We ran WC on cesium manganese bromide (CsMnBr₃) in P6₃/mmc (remark: not the ground state) and found that its volume per atom is 31.3 Å3/atom. When CsMnBr3 (P63/mmc) is measured, the volume is 32.76 Å³/atom (diffraction).

We ran MACE-MPA-0 (machine-learned potential) on BaPbMgN₆Ge₆O₆ in R3 and found that its volume per atom is 16.0 Å3/atom.

We ran DFT-r2SCAN on SrAu₂ZnAl in F222 and found that its volume per atom is 21.5 Å3/atom.

We ran rVV10 on LiInI₄O₁₂ in P1̄ and found that its volume per atom is 15.3 Å3/atom.

When ZnPb3Se4 in Pm-3m is calculated with DFT-PBEsol, the volume per atom is 26.1 Å3/atom.

When Li₂UN₂ in P3̄m1 is calculated with DFT-r2SCAN, the volume per atom is 11.6 Å3/atom.

When Cu₂Ni₂Zn₄SiGe in P2/m is calculated with MACE-MPA-0 (machine-learned potential), the volume per atom is 14.2 Å3/atom.

We ran DFT-r2SCAN on Ti₂NiPd₅ in I4/mmm and found that its volume per atom is 14.3 Å3/atom.

We ran HSEsol on La₃Rh₂InGa₂ in Amm2 and found that its volume per atom is 23.4 Å3/atom.

When Pt₂Sn₅ in R3̄m is calculated with DFT-r2SCAN, the volume per atom is 23.8 Å3/atom.

We ran DFT-HSE06 on MgFeNi₂C in P4/mmm (remark: doubtful) and found that its volume per atom is 11.5 Å3/atom.

When CaIrB in C2/m is calculated with DFT-PBEsol, the volume per atom is 17.6 Å3/atom.

We ran r²SCAN+rVV10 on Ge₃Se₂S in Amm2 and found that its volume per atom is 23.0 Å3/atom.

We ran PET-OMAD-S (machine-learned potential) on HfPdSi₂ in Pmc2₁ and found that its volume per atom is 15.9 Å3/atom.

We ran DFT-PBEsol on ZrIrSb in P4̄2m and found that its volume per atom is 21.3 Å3/atom.

We ran DFT-r2SCAN on Mg3Hf3Zr in P63/m and found that its volume per atom is 22.1 Å3/atom.

We ran DFT-r2SCAN on MgZrCo in Cmcm and found that its volume per atom is 18.4 Å3/atom.

When YPb₃ in Pm3̄m is calculated with PET-OMAD-S (machine-learned potential), the volume per atom is 27.8 Å3/atom. In experiments on it, the volume is 28.05 Å³/atom (diffraction).

When Ti₂In₂N in R3̄m is calculated with DFT-r2SCAN, the volume per atom is 16.4 Å3/atom.

When Y₃ScSi₆Ge₆ in Cm is calculated with PET-OMat-S (machine-learned potential), the volume per atom is 19.5 Å3/atom.

We ran MACE-MPA-0 (machine-learned potential) on Ba₂C₂Br in C2/c and found that its volume per atom is 28.0 Å3/atom.

When In2AlPAs2 in P-3m1 is calculated with DFT-r2SCAN, the volume per atom is 20.6 Å3/atom.

We ran DFT (LDA) on Co₂CrS₄ in P4̄2m (remark: doubtful) and found that its volume per atom is 17.0 Å3/atom.

We ran DFT-r2SCAN on LaYO₄ in Cm and found that its volume per atom is 14.1 Å3/atom.